DFT results

formula & theory & lattice constant a [Å] & b-axis lattice constant [Å] & unit cell dimension c [Å] & ∠(a, c) [degrees] & lab value \\
\hline
luberoite (Pt5Se4) & r2SCAN0 & 6.578 & 4.601 & 11.131 & 101.89 & a = 6.584, b = 4.602, c = 11.1 Å (single crystal, X-ray diffraction, on the paper's own axes) \\